Formula	Symmetry	Case	Functional	Remark	Result	experiment
monoclinic PtCo₃SiGe₃	Pm	-	DFT-PBE	-	D_calc 9.297 g cm⁻³; mean distance to the closest neighbouring atom 2.357 Å; unit cell dimension a 5.376 Å; b 3.354 Å; lattice parameter c 6.122 Å; lattice angle β of the conventional cell 90.73 °	-
Pb4C3Ge	P-4m2	-	DFT (r2SCAN)	-	D_calc 8.918 g cm⁻³; mean distance to the closest neighbouring atom 2.380 Å; unit cell dimension a 3.879 Å; lattice parameter c 11.60 Å; mean first-shell distance ⟨R⟩ for the Pb site 2.337 Å	-
trigonal Re₂Se₃Te	P3m1	-	PBE+D3(BJ)	doubtful	D_calc 9.950 g cm⁻³; lattice parameter c 12.83 Å	-
trigonal Li₂HfN₂	P3̄m1	-	DFT-PBE	-	D_calc 7.318 g cm⁻³; mean distance to the closest neighbouring atom 2.105 Å; unit cell dimension a 3.251 Å; lattice parameter c 5.462 Å; ⟨dNN⟩ (Hf site, 6-fold coordination) 2.231 Å	a = 3.253, c = 5.457 Å (hexagonal)
LaTiO2Se	P4/mmm	-	DFT-PBE	-	D_calc 5.961 g cm⁻³; mean distance to the closest neighbouring atom 2.296 Å; unit cell dimension a 4.064 Å; lattice parameter c 5.023 Å; ⟨dNN⟩ (Se site, 2-fold coordination) 2.511 Å	-
γ-Ge3N4	Fd-3m	+2% uniaxial strain along [110]	DFT-PBE	-	D_calc 6.242 g cm⁻³; mean distance to the closest neighbouring atom 1.951 Å; shortest center-to-vertex distance in the Ge coordination polyhedron 1.922 Å; maximum first-shell bond length around germanium 2.030 Å; strain averaged over the two transverse directions -0.382 %	unstrained Ge3N4 (γ, spinel, Fd-3m): density = 6.57 g/cm³
hexagonal Sn₂InN	P6₃/mmc	-	DFT-PBEsol	-	D_calc 7.568 g cm⁻³; mean distance to the closest neighbouring atom 2.618 Å; unit cell dimension a 3.274 Å; lattice parameter c 17.31 Å; ⟨dNN⟩ (Sn site, 3-fold coordination) 2.400 Å	-
orthorhombic Co₃IrSi₈	Cmmm	-	DFT-PBEsol	-	D_calc 6.246 g cm⁻³; mean distance to the closest neighbouring atom 2.306 Å; unit cell dimension a 7.606 Å; b 10.91 Å; lattice parameter c 3.803 Å; ⟨dNN⟩ (Ir site, 8-fold coordination) 2.434 Å	-
tetragonal CdMnTe₂	I4̄2d	-	DFT-PBE	not the ground state	D_calc 5.168 g cm⁻³; mean distance to the closest neighbouring atom 2.774 Å; unit cell dimension a 6.471 Å; lattice parameter c 12.97 Å; shortest Cd nearest-neighbor distance 2.869 Å	-
CoFe	R-3m	-	DFT-PBEsol	-	D_calc 8.817 g cm⁻³; mean distance to the closest neighbouring atom 2.474 Å; unit cell dimension a 2.489 Å; lattice parameter c 12.08 Å; shortest Co nearest-neighbor distance 2.474 Å	CoFe (phase not stated): density = 8.3 g/cm³ (Permendur, nominal 50% Co)
cubic InN (indium mononitride)	F4̄3m	3 GPa	DFT-PBE	-	D_calc 6.806 g cm⁻³; mean distance to the closest neighbouring atom 2.169 Å; shortest In nearest-neighbor distance 2.169 Å	InN (cubic, F-43m) at ambient pressure: density = 6.97 g/cm³ (X-ray)
monoclinic ZrTa₃Si₄	Pm	-	DFT-PBEsol	-	D_calc 9.975 g cm⁻³; mean distance to the closest neighbouring atom 2.515 Å; unit cell dimension a 5.040 Å; b 3.779 Å; lattice parameter c 6.524 Å; lattice angle β of the conventional cell 90.73 °	-
monoclinic SnWSe₄	P2/m	-	rev-vdW-DF2	-	D_calc 7.139 g cm⁻³; mean distance to the closest neighbouring atom 2.581 Å; unit cell dimension a 5.804 Å; b 3.585 Å; lattice parameter c 6.923 Å; lattice angle β of the conventional cell 93.06 °	-
Na2CuClBr2	P3m1	-	PBE+D3(BJ)	-	D_calc 3.856 g cm⁻³; mean distance to the closest neighbouring atom 2.741 Å; unit cell dimension a 3.968 Å; lattice parameter c 9.626 Å; ⟨dNN⟩ (Na site, 3-fold coordination) 2.813 Å	-
hexagonal Lu (lutecium)	P6₃/mmc	-	DFT-PBEsol	-	D_calc 10.53 g cm⁻³; mean distance to the closest neighbouring atom 3.338 Å; unit cell dimension a 3.449 Å; lattice parameter c 5.358 Å; ⟨dNN⟩ (Lu site, 12-fold coordination) 3.394 Å	density = 9.74 g/cm³ (hcp), a = 3.5, c = 5.56 Å (hcp, 298 K)
tetragonal In₂CO	P4/mmm	-	DFT-PBE	-	D_calc 7.772 g cm⁻³; mean distance to the closest neighbouring atom 2.324 Å	-
layered LiRhO₂	-	-	DFT-PBEsol	-	D_calc 6.322 g cm⁻³; mean distance to the closest neighbouring atom 2.079 Å; unit cell dimension a 3.046 Å; lattice parameter c 13.91 Å; ⟨dNN⟩ (Rh site, 6-fold coordination) 2.050 Å	a = 3.018, c = 14.2 Å (powder)
trigonal ZrSSe	P3̄m1	-	r2SCAN+D3(BJ)	-	D_calc 4.650 g cm⁻³; mean distance to the closest neighbouring atom 2.626 Å; unit cell dimension a 3.726 Å; lattice parameter c 12.02 Å; ⟨dNN⟩ (Zr site, 6-fold coordination) 2.626 Å	-
D022 Pd3Ta	I4/mmm	-	DFT-PBEsol	-	D_calc 13.91 g cm⁻³; mean distance to the closest neighbouring atom 2.739 Å; unit cell dimension a 3.874 Å; lattice parameter c 7.960 Å; ⟨dNN⟩ (Ta site, 12-fold coordination) 2.764 Å	a = 3.88, c = 7.978 Å (D022)
CuAs2O4	P42/mbc	-	DFT-PBEsol	-	D_calc 4.432 g cm⁻³; mean distance to the closest neighbouring atom 1.828 Å; unit cell dimension a 8.639 Å; lattice parameter c 5.570 Å; ⟨dNN⟩ (Cu site, 6-fold coordination) 2.116 Å	density = 4.49 g/cm³ (trippkeite, single crystal), a = 8.57 Å (trippkeite, X-ray powder diffraction)
trigonal Cu₉In₂Sn	P3̄m1	-	DFT (r2SCAN)	-	D_calc 9.144 g cm⁻³; mean distance to the closest neighbouring atom 2.687 Å; unit cell dimension a 5.411 Å; lattice parameter c 6.592 Å; ⟨dNN⟩ (Cu site, 12-fold coordination) 2.701 Å	-
half-Heusler TaFeSb	-	-	DFT (r2SCAN)	-	D_calc 11.50 g cm⁻³; mean distance to the closest neighbouring atom 2.562 Å; unit cell dimension a 5.917 Å; ⟨dNN⟩ (Ta site, 4-fold coordination) 2.562 Å	a = 5.938 Å (cubic half-Heusler, ceramic, powder XRD)
monoclinic InAl₇N₈	Pm	-	DFT-PBEsol	-	D_calc 3.918 g cm⁻³; mean distance to the closest neighbouring atom 1.902 Å; unit cell dimension a 7.482 Å; b 3.155 Å; lattice parameter c 7.483 Å; lattice angle β of the conventional cell 94.22 °	-
MgCu2VO4	P-6m2	-	DFT-PBE	-	D_calc 4.718 g cm⁻³; mean distance to the closest neighbouring atom 1.939 Å; unit cell dimension a 3.313 Å; lattice parameter c 9.859 Å; ⟨dNN⟩ (V site, 5-fold coordination) 1.899 Å	-